DFT results

Zr2Br3ClI4 [P1] by HSE06+D3 => volume per atom 38.8 A^3/atom
Cu$_2$TeSe$_3$ [Cc, No. 9] by r2SCAN meta-GGA => volume per atom 23.3 A^3/atom
Hf$_2$NiAsP [P6$_3$/mmc, No. 194] by DFT (PBEsol) => volume per atom 15.9 A^3/atom
FeCo$_2$Ni$_2$ [R$\bar{3}$m, No. 166] by EAM (force field) => volume per atom 11.1 A^3/atom
TaSn$_2$ [I4/mcm, No. 140] by r2SCAN meta-GGA => volume per atom 22.3 A^3/atom [measured: TaSn2 (Fddd): volume = 22.04 Å³/atom (diffraction)]
VB [Pnma] by PET-OMat-S (machine-learned potential) => volume per atom 9.1 A^3/atom [measured: VB (Cmcm): volume = 9.43 Å³/atom (diffraction)]
L12 VNi3 [Pm-3m] by r2SCAN meta-GGA => volume per atom 11.0 A^3/atom [measured: VNi3 (I4/mmm): volume = 11.14 Å³/atom (diffraction)]
ScNi$_4$Pt [Cmmm, No. 65] by MACE-MPA-0 (machine-learned potential) => volume per atom 13.9 A^3/atom
Na3Ca2BiO6 [Fddd] by MACE-MPA-0 (machine-learned potential) => volume per atom 13.9 A^3/atom [measured: volume = 13.41 Å³/atom (294 K, diffraction)]
Ba$_3$In$_2$As$_3$P [Cm, No. 8] by HSE06 hybrid DFT => volume per atom 31.4 A^3/atom
Ca$_4$AsP$_7$ [Cm, No. 8] by DFT (PBEsol) => volume per atom 19.7 A^3/atom
La$_2$PdCu [Amm2, No. 38] by DFT (PBEsol) => volume per atom 24.3 A^3/atom